Calculated properties

With PET-OMat-S (machine-learned potential), we obtain for NbSi5C6 [P3m1] (remark: without LO-TO splitting) a highest Γ-point phonon frequency of 857 1/cm. With LDA, we obtain for a sheet of lead sulfide an EA of 3.05 eV. Calculations on L12 Pt3Sn [Pm-3m] (at 2 GPa) with PBEsol yield a V/N of 16.0 Å^3/atom. In experiments on Pt3Sn (Pm-3m) at ambient pressure, the volume is 16.00 Å³/atom (diffraction). Calculations on FeCo2Ni [P4mm] with revTPSS yield a net magnetic moment μ of 1.67 Bohr magnetons per atom.